{"compound": "Sn₂PtS₄Se₂", "space_group": "Cm", "system": "2D sheet, 2 layers thick", "method": "HSE06+D3", "mean nearest-neighbour (NN) spacing [Å]": 2.485, "vertical distance between the top and bottom atoms [Å]": 9.101, "average interlayer spacing [Å]": 6.042}
{"compound": "Al₅As₂Sb₃", "space_group": "R3m", "system": "neutral vacancy on the aluminum sublattice (site 5 of 5), 40-atom supercell, elemental reference states", "method": "DFT (PBEsol)", "remark": "doubtful", "formation enthalpy [eV]": 2.34}
{"compound": "yttrium bromide (YBr₃)", "system": "neutral vacancy on the bromine sublattice in a sheet, periodic cell with 32 atoms", "method": "r2SCAN meta-GGA", "remark": "doubtful: the cell's symmetry or starting geometry may have kept it from a lower structure", "electron work function [eV]": 3.43}
{"compound": "Ti4RuNi3", "space_group": "P4/mmm", "system": "Pt substituting for Ni (site 2 of 3), 1 in 12", "method": "PET-OMat-S (machine-learned potential)", "energy of substitution [eV]": -0.97}
{"compound": "SnGe₁₄Si", "space_group": "R3m", "system": "neutral vacancy on the germanium sublattice (site 4 of 14), periodic cell with 48 atoms", "method": "WC", "remark": "doubtful", "total spin moment m_s of the cell [Bohr magnetons]": 0.001}
{"compound": "tin germanide (SnGe₃)", "space_group": "I4̄2d", "system": "antimony substitutional on tin, 1-in-8 replacement", "method": "r2SCAN meta-GGA", "electronic density of states near the Fermi level (within about 0.4 eV) [states/eV per atom]": 0.144}
{"compound": "intermetallic Mo₂IrCo (110) surface", "space_group": "P4/mmm", "system": "film thickness 7.6 Å", "method": "HISS", "electronic density of states near the Fermi level (within about 0.2 eV) [states/eV per atom]": 0.577}
{"compound": "intermetallic MgLaRh₄", "space_group": "F4̄3m", "system": "neutral antisite rhodium on the lanthanum sublattice, periodic cell with 24 atoms", "method": "AM05", "electronic density of states near the Fermi level (within about 0.4 eV) [states/eV per atom]": 1.012}
{"compound": "Bi₂Sb₂Se₃Te₃", "space_group": "P2/m", "system": "2D sheet, 1-layer slab", "method": "r²SCAN+D3(BJ)", "calculated band gap [eV]": 0.67}
{"compound": "GeSi₂", "space_group": "P2/m", "method": "r2SCAN meta-GGA", "lattice constant a [Å]": 6.750, "lattice parameter b [Å]": 3.899, "c lattice constant [Å]": 9.542}
{"compound": "intermetallic Zr₃AgZn₂", "space_group": "P4/mmm", "system": "neutral vacancy on the zirconium sublattice (8-fold site), periodic cell with 24 atoms", "method": "HISS", "electronic density of states near the Fermi level (within about 0.4 eV) [states/eV per atom]": 0.616}
{"compound": "bixbyite In₂O₃", "system": "nickel substitutional on indium (site 1 of 2), 1-in-16 replacement", "method": "HSE06 hybrid DFT", "remark": "doubtful", "calculated widest DOS gap near the Fermi level E_F [eV]": 1.142, "measured": "undoped In2O3 (Ia-3): band gap = 2.95 eV (ceramic, diffuse reflectance)"}